First-principles data

Calculations on TaSCl [R3m] with HSE06 yield a calculated least direct gap of 1.25 eV.

Calculations on Fe$_2$O$_3$·2H$_2$O [C2] with PBE yield a calculated least direct gap of 1.63 eV.

With HSE06, we obtain for AgVO3 [C2/c] a calculated least direct gap of 1.90 eV.

With r2SCAN, we obtain for Ra$_2$PbO$_4$ [I4/mmm] a calculated least direct gap of 2.02 eV.

With HSE06, we obtain for Tl$_3$SbSe$_3$ [R3m] a calculated least direct gap of 0.97 eV.

With HSE06, we obtain for NaScS$_2$ [R-3m] a calculated least direct gap of 3.67 eV.

With PBE, we obtain for ordered Ge$_{0.25}$Si$_{0.75}$C [Pmn2$_1$] a calculated least direct gap of 2.63 eV.

Calculations on BaZrN$_2$ [P4/nmm] with HSE06 yield a calculated least direct gap of 2.10 eV, a density of 5.89 g/cm³ and an energy above competing phases of -135 meV/atom. Experiment gives it a smallest direct gap of 1.99 eV (298 K, diffuse reflectance).

Calculations on CoCl$_2$ (cobalt dichloride) [Fm-3m] with HSE06 yield a calculated least direct gap of 3.55 eV. Measurements on CoCl2 (R-3m) find an optical gap of 3.35 eV (single crystal, charge-transfer absorption edge).

With HSE06, we obtain for Ga$_4$SnTe$_4$Se [R3m] a calculated least direct gap of 0.79 eV.

Calculations on Rb$_2$Pt$_3$S$_4$ [Fmmm] with HSE06 yield a calculated least direct gap of 2.55 eV.

Calculations on SeO$_2$ (selenious anhydride) [Pmc2$_1$] with HSE06 yield a calculated least direct gap of 4.92 eV.

Calculations on AgTaS$_3$ [Pmn2$_1$] with HSE06 yield a calculated least direct gap of 0.59 eV.

Calculations on TlScS$_2$ [P-3m1] with HSE06 yield a calculated least direct gap of 2.78 eV, a density of 5.51 g/cm³ and an energy above competing phases of 29 meV/atom.

Calculations on BCl3 [P63/m] with HSE06 yield a calculated least direct gap of 6.35 eV.

With HSE06, we obtain for Li2PbYbF6 [Fm-3m] a calculated least direct gap of 2.78 eV and a density of 7.51 g/cm³.

With HSE06, we obtain for TlPaF$_6$ [P6$_3$/mmc] a calculated least direct gap of 4.84 eV.

With r2SCAN, we obtain for BaNbS$_2$ [P2/c] a calculated least direct gap of 0.90 eV.

With r2SCAN+D4, we obtain for PHClF [P-1] a calculated least direct gap of 3.68 eV.

With HSE06, we obtain for BaSc$_2$ZrSe$_6$ [P312] a calculated least direct gap of 2.40 eV.

Calculations on NaInSe$_2$ [R-3m] with r2SCANh yield a calculated least direct gap of 2.28 eV, a density of 5.13 g/cm³ and an energy above competing phases of -41 meV/atom.

With r2SCAN, we obtain for Na$_2$Ti$_3$O$_7$ (disodium trititanate) [P2$_1$/m] a calculated least direct gap of 3.59 eV. When it is measured, the optical gap is 3.7 eV (pristine, undoped, UV-vis diffuse reflectance).

With r2SCAN0, we obtain for LiAlO$_2$ (lithium metaaluminate) [I4$_1$/amd] a calculated least direct gap of 10.01 eV, a density of 3.61 g/cm³ and an energy above competing phases of 31 meV/atom. In experiments on it, the density is 3.51 g/cm³ (δ).

With r2SCAN+U, we obtain for LiFeO$_2$ (lithium iron dioxide) [C2/m] a calculated least direct gap of 2.41 eV.

Calculations on SrY$_2$TiO$_6$ [P2$_1$] with r2SCANh yield a calculated least direct gap of 4.75 eV and a density of 5.25 g/cm³.

Calculations on ScSiSe$_3$ [R-3] with HSE06 yield a calculated least direct gap of 2.15 eV.

Calculations on inverse spinel nickel thioindate [Imma] with r2SCAN yield a calculated least direct gap of 1.24 eV.

Calculations on La$_2$AlO$_3$N [I4mm] with r2SCANh yield a calculated least direct gap of 2.20 eV, a density of 6.75 g/cm³ and an energy above competing phases of 44 meV/atom.

With PBE, we obtain for Ag5PS4Cl2 [Amm2] a calculated least direct gap of 1.58 eV.

With HSE06, we obtain for Th$_2$N$_2$Se [P-3m1] a calculated least direct gap of 2.47 eV, a density of 9.44 g/cm³ and an energy above competing phases of -312 meV/atom. Experiment gives Th2N2Se (P-3m1) a density of 9.43 g/cm³ (Ce2O2S type, X-ray density, X-ray diffraction).

With HSE06, we obtain for half-Heusler LiMgBi a calculated least direct gap of 1.07 eV. Experiment gives it a band gap of 0.4 eV (antifluorite type).

With HSE06, we obtain for Cs$_2$TiF$_6$ (cesium hexafluorotitanate(IV)) [P-3m1] a calculated least direct gap of 7.29 eV, a density of 4.08 g/cm³ and an energy above competing phases of -41 meV/atom. When it is measured, the density is 4.1 g/cm³.